DFT results

orthorhombic Sn₂PbBaO₆ (Amm2, orthorhombic), biaxially strained by -0.5% in the (001) plane by DFT-PBEsol (remark: doubtful) => hole mass (harmonic mean over directions) 1.358 m_e
rhombohedral NbLiSe₃ (R3̄, rhombohedral) by DFT-PBEsol => shear modulus (Hill average) 20.10 GPa, Young's modulus (Hill average) 49.90 GPa, elastic constant C11 65.44 GPa, elastic constant C12 15.02 GPa, elastic constant C13 19.83 GPa
yavapaiite-type SrGeP₂O₈ (C2/m, monoclinic) by LAK => formation energy -2.63 eV/atom
hexagonal chromium(II) sulfide (P6₃/mmc, hexagonal) by r2SCAN+SOC (remark: not the ground state) => magnetic moment 1.99 μB/atom
orthorhombic Pb₃Sn₅Si₂ (Imm2, orthorhombic), biaxially strained by -1.5% in the (010) plane by DFT-r2SCAN => lattice constant a 4.453 Å, lattice constant b 4.621 Å, lattice constant c 32.20 Å, density 6.372 g/cm³, mean distance to the nearest neighbour 2.736 Å, shortest distance from Si to its first shell of neighbours 2.650 Å
rhombohedral VCr₂CdO₆ (R3, rhombohedral), [112̄0] axis strained uniaxially by +1% by DFT-r2SCAN => volume 10.5 Å³/atom
monoclinic ordered ZnSe₀.₂₅Te₀.₅S₀.₂₅ (Cm, monoclinic) by DSH => calculated band gap 2.13 eV
trigonal Hg₅BeS₄Te₂ (P3m1, trigonal) by DFT-r2SCAN => calculated band gap 0.00 eV
hexagonal InRhU (P6̄2m, hexagonal), biaxially strained by +1% in the (0001) plane by MACE-MPA-0 (machine-learned potential) => volume 21.1 Å³/atom
trigonal TiCoN₂ (P3m1, trigonal) by DFT-PBEsol => elastic constant C13 174.8 GPa, elastic constant C33 443.9 GPa, elastic constant C44 73.42 GPa, Poisson's ratio (Hill average) 0.332, longitudinal speed of sound in a polycrystal 8.225 km/s, transverse speed of sound in a polycrystal 4.123 km/s
triclinic cadmium titanate (P1̄, triclinic), using the CuTiO₃ cell parameters by DFT-r2SCAN (remark: doubtful) => electron effective mass 1.31 m_e
monoclinic Y₃ScGeBiSe₂ (Pm, monoclinic) by DFT-PBEsol => volume 24.5 Å³/atom
MAX-phase GaV₂C, [11̄00] axis strained uniaxially by +0.5% by DFT-r2SCAN => lattice constant c 12.76 Å, density 6.453 g/cm³, mean distance to the nearest neighbour 2.180 Å, shortest distance from Ga to its first shell of neighbours 2.692 Å, longest distance from Ga to its first shell of neighbours 2.928 Å, mean transverse strain -0.110 % [lab value: unstrained GaV2C (P63/mmc): a = 2.937, c = 12.875 Å (295 K, powder XRD), density = 6.39 g/cm³ (theoretical density from lattice parameters)]
triclinic C₂H₇N₃Se₂ (P1̄, triclinic) by r2SCAN+rVV10 => formation energy 0.01 eV/atom
tetragonal BaNa₂SiSe₄ (I4̄2m, tetragonal) by DFT-PBEsol => volume 27.5 Å³/atom
rhombohedral cesium hexafluoroosmate(V) (R3̄m, rhombohedral), +1% strain along the [11̄00] axis, no transverse cell relaxation by OFR2 => largest spin moment on one atom 2.154 μB